one Mo atom on defect-free freestanding single-layer 1H-NbS2, as adsorbed / rev-vdW-DF2 (remark: the same calculation in r2SCAN+rVV10 missed its lab check) / d⊥ from the sheet mid-plane: 2.14 Å
FeSi-type RuSi (space group P213), interstitial Mo atom / DFT (r2SCAN) / Mo–Si nearest-neighbour bond length for charge +3: 2.26 Å / Mo–Si nearest-neighbour bond length for charge +2: 2.26 Å
the gas-phase ion-pair formation e⁻ + SnCl2(CO) → SnCl2⁻ + CO⁺ + e⁻ / ωB97M-V//ωB97X-D3(BJ) (remark: not checked against measurements) / 0 K thermochemical limit for the reaction: 12.79 eV
Al1 Ru1 (space group Pm-3m), step along [001] on the (110) surface, vicinal (320), terrace width = 10.5 Å, step height = 1 layer, unreconstructed, minimum-energy edge termination (PBEsol, midpoint μ), CN_min = 8 (Al), Al excess vs bulk + terraces = 0.5 atoms/period / DFT (PBEsol) (remark: the same calculation in r2SCAN+rVV10 missed its lab check; the unreconstructed terrace may be unstable against steps) / step formation energy per period at chemical potentials midway between the elemental limits: -313 meV / step formation energy β per unit length (chemical potentials halfway between the elemental limits): -105.0 meV/Å / step formation energy per period in the Ru-rich limit (μ_Ru of pure Ru): -6 meV / step formation energy per period in the Al-rich limit (μ_Al of pure Al): -620 meV
aqueous [SbF(OH)5]⁻, octahedral, singlet / ωB97M-V/SMD//B3LYP-D4 with no outer waters / Sb-F bond order (Wiberg): 0.43 / minimum antimony–hydroxide Wiberg bond index: 0.57 / largest Sb–hydroxide Wiberg bond order: 0.59
Ge(100)-2×1 covered by OH and H (one each per dimer), same-side OH arrangement along the dimer row, reaction O-H* + SiH2(NEt2)2 → O-SiH2(NEt2)* + HNEt2 (first ligand exchange), 1.28 nm² supercell / r2SCAN+rVV10 (remark: this method missed its lab check on barriers; crowded by its periodic images) / activation energy from the adsorbed state: 0.45 eV / ETS relative to separated reactants: -0.42 eV / Ea,rev (from adsorbed products): 0.91 eV / energetic span of the reaction path, desorption included (largest rise from any state to a later one): 0.45 eV
a-C:H network whose H atomic fraction is 36% (represented by C96H54), reaction C=C + HF → C(F)-CH of one molecule with one C=C bond, at one 1.34 Å bond picked as typical, with the attacked C bonded to 3 C, and the double bond's other C to 1 H and 2 C at angles of 118° and 118° to the bond / r2SCAN+rVV10 (remark: the glass is a bond-switching model) / ZPE correction to the energy of the unreacted molecule next to the bond (relative to the free gas and bare glass): 0.06 eV / ZPE of the transition state minus that of the free gas and the empty glass: -0.03 eV / ZPE correction to the reaction energy (from the gas-phase molecule and pristine glass): 0.16 eV
Ni2Al3 (space group P-3m1), (10-11) surface, outer planes as cut: Al/Al2/Ni/Ni at depths of 0.0/0.1/1.4/1.5 Å, axes: 4.0 × 4.0 × 4.9 Å / optB88-vdW//rev-vdW-DF2 (remark: not checked against measurements) / vacuum work function: 3.86 eV
an isolated pair of neutral N and Br atoms, lowest electronic state found, relative to the separate atoms / scalar-relativistic MP2 (remark: not checked against measurements) / E_int at R = 0.5 Å: 525.6 eV / E_int at R = 0.6 Å: 305.4 eV / E_int at R = 0.7 Å: 186.6 eV / E_int at R = 0.8 Å: 113.3 eV / E_int at R = 0.9 Å: 66.77 eV / E_int at R = 1 Å: 37.96 eV
atomic F adsorbed on θ-TaN(0001), with a full layer of NH in the places of the next N, adsorbate loading of 1.12 per nm² / vdW-DF2 (remark: an idealized termination; at best metastable, as a reacted form is lower in r2SCAN+rVV10; a bond of the surface opens) / shortest bond from adsorbate F to surface Ta: 1.97 Å
Si(100)-p(2×2) (clean, buckled dimers), N atom (in C2H6N; bonded to 2 C, and to Si of the surface) of reacted SiH3(NMe2) (split into SiH3 (on Si) and C2H6N (on Si)), coverage = 0.85/nm2 / PBEsol ΔSCF on r2SCAN+rVV10 geometries (remark: its lab check passed, but had no case like this; other products may be lower) / binding energy Eb of the nitrogen 1s level with respect to the vacuum level of the surface without adsorbates (calibrated to one measured line): 403.32 eV
bare Mo(110), band of the symmetric N-H stretch of NH2 bonded to two Mo (one mode per cell) at the reacting site after the step NH3 → NH2* + H* (NH3 dissociates at a bond to H), 1.1 nm² cell / r2SCAN+rVV10 (remark: the product may have lower forms) / mean bond distance of the stretching bonds: 1.016 Å / bond-projected interatomic force constant in Cartesian coordinates: 39.7 eV/Å²
AlCl3* on rutile TiO2(110) chlorinated with 2.6 on-top and 2.6 bridging Cl per nm², adsorbed as the whole molecule, 0.87 per square nanometre / r2SCAN+rVV10 in VASP (remark: not checked against measurements; depends on the slab's thickness; counts from the monomer, though the vapour can be largely dimers) / E_ads (negative for stable adsorption): -1.78 eV
amorphous HfF4, reaction Hf(HCOO)4* → Hf vacancy + Hf(HCOO)4(g) at a top Hf atom (originally bonded to 6 F), 1.39 nm² cell / HSE06-D3(BJ)//r2SCAN+rVV10 (remark: not checked against measurements; one site of one small amorphous model) / desorption energy of the volatile etch product: 3.87 eV
C1 Hf2 Pb1 (space group P63/mmc) / RPBE / unit-cell parameter a: 3.4029 Å / lattice parameter c: 14.8657 Å [lab value: a = 3.358 Å (powder)]
one W atom on substrate-free monolayer 1H-MoS2 with a Mo-centred vacancy complex that includes all six S neighbours, three from each face, as adsorbed / r2SCAN+rVV10 (remark: this method missed its lab check) / d⊥ from the sheet mid-plane: 0.36 Å
elementary step SiHI* + * → SiH* + I* on Cu(111) / r2SCAN+rVV10//rev-vdW-DF2 (remark: the same calculation in rev-vdW-DF2 missed its lab check) / forward activation barrier from the adsorbed reactant: 0.01 eV
wurtzite-structure AlN with 12.5% cation-site occupancy by germanium and 4.17% charge-compensating metal-site vacancies, fully relaxed, single Al40Ge6N48 SQS, single domain / DFT (r2SCAN) (remark: not checked against measurements) / piezoelectric stress constant e33: 1.41 C m⁻² / piezoelectric stress constant e31: -0.52 C m⁻² / piezoelectric stress constant e15: -0.31 C m⁻² / e31,eff of a substrate-clamped thin film: -0.90 C m⁻²
InGaZnO4 (amorphous), O atom (of a hydroxyl; neighbours Ga at 1.86 Å (which has 5 O), In at 2.14 Å (5 O); H at 0.982 Å; 0.98 Å from the defect) at interstitial H (charge -1; as a hydroxyl; nearest metals Ga at 2.3 Å, In at 2.8 Å, In at 2.9 Å, In at 3.2 Å and In at 3.3 Å) / DFT (r2SCAN) (remark: not checked against measurements; a learned potential made the glass; it may ionize in a larger cell; metals trap two of the electrons, and in HSE06 such forms are almost never as stable as charge +1; without the cell's charged background, about 0.2 eV higher per unit of positive charge; with the core hole its sign may differ) / ΔEB(O 1s, initial state) with respect to the pristine-film O average: 0.50 eV / O 1s BE shift (initial state only, same atom, defective minus pristine): 0.51 eV
amorphous indium gallium zinc oxide with an atomic ratio of In:Ga:Zn = 3:1:1, Zn atom (bonded to 4 O at 1.95 to 2.07 Å), defect-free quenched configuration #3 / DFT (r2SCAN) (remark: such values missed their lab check; a learned potential made the glass) / nuclear quadrupole coupling constant C_Q of ⁶⁷Zn: 16.9 MHz / asymmetry parameter of the nuclear quadrupole interaction: 0.46
amorphous HfO2 with 6.7 OH per nm², (cyclopentadienyl)tris(dimethylamido)hafnium adsorbed on a full inhibitor layer of ethanethiol (bound by EtSH + OH* → C2H5S* + H2O; 3.3 per nm²), 1.19 nm² cell / transition-state theory on r2SCAN+rVV10 (remark: not checked against measurements; one patch of a glass that a learned potential made; with estimated vibrations) / Arrhenius activation energy of molecular desorption at 250 °C: 0.77 eV / log10 of the pre-exponential for desorption of the adsorbed molecule without reaction, in s⁻¹, at 250 °C: 19.1 / log10 of the rate coefficient for molecular desorption in s⁻¹ at 150 °C: 9.9 / log10 of the rate coefficient for molecular desorption in s⁻¹ at 250 °C: 11.7 / log10 of the rate coefficient for molecular desorption in s⁻¹ at 350 °C: 12.8
Sn–Pb pair (neutral atoms, isolated), collision treated classically, repulsive wall only, lowest state found, as a function of relative translational energy / scalar-relativistic ωB97M-V (remark: not checked against measurements) / transport cross-section σtr at E = 100 eV: 5.88 Å² / transport cross-section σtr at E = 300 eV: 3.93 Å² / transport cross-section σtr at E = 1000 eV: 2.30 Å² / transport cross-section σtr at E = 3000 eV: 1.28 Å²
amorphous HfO2/amorphous SiO2 heterostructure, Hf atom (bonded to 6 O at 1.92 to 2.28 Å; 2.9 Å from the defect's centre; 0.4 Å into the amorphous HfO2 from the interface) at interstitial H (charge +1; 2.1 Å into the amorphous SiO2 from the interface) in a stack / hybrid DFT (HSE06) (remark: one small model of the interface) / ground-state IAO charge of Hf: 1.57 e
Si-terminated bare CoSi2(111) surface (outermost trilayer Si-Co-Si), C atom (bonded to 3 H and C; one of 3 alike) of intact adsorbed tBuNH2, coverage = 0.91/nm2 / PBEsol ΔSCF on r2SCAN+rVV10 geometries (remark: not checked against measurements; the hole is probably overscreened in this small cell) / core-level C 1s binding-energy shift (relative to C bonded to 3 H and C in gaseous tBuNH2, after adding the adsorbate-free surface's work function): -0.20 eV